Calculated properties

CoNi₄Si₁₀ (space group Immm, no. 71), uniaxial strain ∥ [001]: +3% by MACE-MPA-0 (machine-learned potential) -> average volume per atom 13 Å³/atom
K₂Te (dipotassium telluride) (space group Fm3̄m, no. 225), pressure: 1 GPa by r2SCAN+D3(BJ) -> average volume per atom 42 Å³/atom; vs measured: K2Te (Fm-3m) at ambient pressure: volume 45.15 Å³/atom (diffraction)
AlBP2 (space group P-6m2) by PBE+D3(BJ) -> average volume per atom 19 Å³/atom
Pb₂CGe (space group P3m1, no. 156) by DFT-PBEsol -> average volume per atom 22 Å³/atom